DFT results

Within optB88-vdW, HgGe2SnTe5 (P3m1) is found to have an electronic density of states near the Fermi level (within about 0.2 eV) of 0.679 states/eV per atom.
Within rev-vdW-DF2, 1T-hafnium(IV) selenide (P-3m1, No. 164) (remark: without LO-TO splitting) is found to have a highest optical phonon frequency at Γ of 215 1/cm.
Within bond-order (force field), cadmium(II) telluride ((001)-plane biaxial strain: +2.4%, cell clamped out of plane) (remark: without LO-TO splitting) is found to have a highest optical phonon frequency at Γ of 174 1/cm. As measured, unstrained CdTe (F-43m) has a highest zone-centre phonon of 141 cm⁻¹ (Raman scattering).
Within SCAN, AuCuSn₂ (R-3, No. 148) (remark: doubtful: it includes the strain energy of another functional's geometry) is found to have a formation energy per atom of -0.11 eV/atom.
Within GGA-PBE, K₃TaNb₂O₉ (Cm, No. 8) ((001)-plane biaxial strain: +3%, cell clamped out of plane) is found to have an electron effective mass m* of 0.60 m_e.
Within PBEsol+SOC, CaV2As2 (P-3m1) (+1.5% biaxial strain in the (0001) plane) is found to have an electronic density of states near the Fermi level (within about 0.2 eV) of 0.512 states/eV per atom.
Within WC, Na2PdC2 (P-3m1) (-1.2% biaxial strain in the (0001) plane) (remark: doubtful) is found to have a hole effective mass mh* harmonically averaged over directions of 0.764 m_e.
TiZn₂ (Fd-3m, No. 227) was studied in r²SCAN, where its average volume per atom equals 14.8 Å³/atom. When TiZn2 (P63/mmc) is measured, the volume is 15.19 Å³/atom (diffraction).
ordered PbHf₀.₅Ti₀.₅O₃ (Fm-3m, No. 225) (uniaxial strain ε = -2.4% along [110]) was studied in r²SCAN, where its hole effective mass mh* harmonically averaged over directions equals 0.467 m_e, its total energy per atom referenced to zero strain equals 5.226 meV per atom and its longitudinal stress in uniaxial tension (+) or compression (−) equals -5.389 GPa.
Within PET-OMAD-S (machine-learned potential), TiMoAlC (P-6m2) (remark: without LO-TO splitting) is found to have a highest optical phonon frequency at Γ of 680 1/cm.
ordered Hf₀.₇₅Ti₀.₂₅Si₂ (C222, No. 21) (+3% biaxial strain parallel to (001)) was studied in PET-MAD-S 1.6 (machine-learned potential), where its total energy per atom referenced to zero strain equals 23.96 meV per atom and its average in-plane stress (tensile positive) equals 7.732 GPa.
Ni3AgCu2Sn2 (Cmmm) (+1.6% biaxial strain in the (100) plane) was studied in GGA-PBE, where its electronic density of states near the Fermi level (within about 0.4 eV) equals 0.523 states/eV per atom, its total energy per atom referenced to zero strain equals 2.981 meV per atom and its average in-plane stress (tensile positive) equals 2.080 GPa.